Simulation summary

Task: estimate the r2SCAN+U result for Pt3NiO6 in Pbam, No. 55.
Answer: volume 11.1 Å³ per atom

Q: What does r²SCAN give for the (10-11) surface of Sc2Os3Al in P63/mmc?
A: The work function is 3.55 eV.

Q: What does r²SCAN give for Tb11CdAuGe8Si3O42 in C2/m (remark: 4f moments left out)?
A: The magnetic moment is 0.00 μB per atom.

Q: What does r²SCAN give for IrNiLa2B2 in P21, No. 4?
A: The resistivity at 300 K of a square wire 8 nm wide in r2SCAN is 134.0 μΩ cm.

Q: What does r²SCAN give for AlLa4S3 in Pm-3m, No. 221?
A: The formation energy is -1.88 eV per atom.

Q: What does r2SCAN+rVV10 give for BaPdP2O7 in C2/m?
A: The shear modulus is 20 GPa and the Young's modulus is 53 GPa.

Q: What does r²SCAN give for a (101) slab of Ta2Zr6O17 in Ima2, No. 46?
A: The surface energy is 1.64 J/m².

Task: estimate the r²SCAN result for HgPd5S in P4/mmm, No. 123.
Answer: mean ε2 of the transitions between bands from 800 to 2500 nm 46.1, mean absorption of a small sphere in water from 700 to 1350 nm 3.8 μm² per μm³ and mean absorption of a small sphere in water from 400 to 700 nm 17.0 μm² per μm³

Q: What does r²SCAN give for GaZn2AgTe4 in I-42m, No. 121?
A: The volume is 29.6 Å³ per atom.

Q: What does r²SCAN give for Ge3SbO8 in Immm, No. 71?
A: The volume is 10.4 Å³ per atom.

Q: What does HSE give for HfO4Se in Pnma, No. 62?
A: The theoretical least direct gap is 6.22 eV.

Task: estimate the phonons alone in r2SCAN, at 300 K result for Y3C2 in P-3m1, No. 164.
Answer: mean free path of electrons at 300 K 9.8 nm and phonon-limited resistivity at 300 K in r2SCAN, with any correction for spin-orbit coupling 41.67 μΩ cm

Q: What does r²SCAN give for PdPt2S3 in P42/mmc?
A: The shear modulus is 30 GPa and the Young's modulus is 84 GPa.

Task: estimate the linear response in r2SCAN result for NbZrN in P4/nmm, No. 129 (spin-orbit: if heavy).
Answer: electron-phonon coupling λ 0.80

Q: What does r²SCAN give for a (102) slab of NbGe2 in Pnma, No. 62?
A: The surface energy is 1.32 J/m².

Q: What does r2SCAN+rVV10 give for MgZnSi2P4 in I-4?
A: The shear modulus is 46 GPa and the Young's modulus is 118 GPa.

Task: estimate the r2SCAN+D4 result for MgHfTe2IBr in P3m1.
Answer: bulk modulus 20 GPa

Q: What does the Bethe-Salpeter equation (on r2SCAN's bands) give for Na3LiFeH6 in R-3c?
A: The binding energy of the lowest singlet exciton by the Bethe-Salpeter equation is 1.503 eV, the height of the first bright exciton above the lowest singlet is 1185 meV, the separation of the lowest singlet from the first that isn't dark is 1098 meV, the total oscillator strength of the first bright exciton is 0.13 per nm³, the best-polarised oscillator strength of the first bright exciton is 0.4 per nm³ and the height of the lowest singlet exciton above the lowest triplet is 481.2 meV.

Q: What does r²SCAN give for AlN in F-43m?
A: The density is 3.26 g/cm³, the energy above competing phases is 24 meV/atom and the cohesive energy is 5.80 eV/atom.
In the lab, AlN (P63mc) shows a density of 3.3 g/cm³ (ceramic, AlN > 97%) and a cohesive energy of 1113 kJ/mol, or 5.768 eV per atom (heats of formation).

Q: What does r²SCAN give for Cu3Ga3Al in P-3m1?
A: The spin polarisation of the current, negative for the minority spin is 0.00 %, the lowest plasma frequency of any direction is 5.48 eV, the highest plasma frequency of any direction is 7.29 eV, the resistivity times mean free path is 11.0 10⁻¹⁶ Ω m², the resistivity times mean free path, along the best axis is 9.6 10⁻¹⁶ Ω m² and the resistivity times mean free path, along the worst axis is 15.8 10⁻¹⁶ Ω m².

Task: estimate the r2SCAN+rVV10 result for SnSeS in P-3m1.
Answer: theoretical band gap 0.88 eV
Experiment gives SnSeS (alloy, P-3m1) a band gap of 1.59 eV (nanostructure, diffuse reflectance).

Task: estimate the Boltzmann equation in the hybrid HSE06 result for 4H-SiC in P63mc (temperature: 300).
Answer: mean lattice thermal conductivity at 300 K by the Boltzmann equation in HSE06 434.75 W/(m K), lattice thermal conductivity in its worst direction at 300 K by the Boltzmann equation in HSE06 367.02 W/(m K), ratio of the best direction's lattice thermal conductivity to the worst's at 300 K by the Boltzmann equation in HSE06 1.28, mean width of the phonons, as a share of their frequency, at 300 K by the Boltzmann equation in HSE06 0.12 % and share of the lattice thermal conductivity that is tunnelling between modes at 300 K by the Boltzmann equation in HSE06 0.08 %
As measured, it has a thermal conductivity of 4.9 W/(cm K), or 490 W/(m K) (4H, 300 K).

Task: estimate the r²SCAN result for a (001) slab of GaIn8Ag3 in C2, No. 5.
Answer: work function 4.18 eV

Q: What does r²SCAN give for Fe3Pd2 in P4/mmm?
A: The shear modulus is 54 GPa and the Young's modulus is 146 GPa.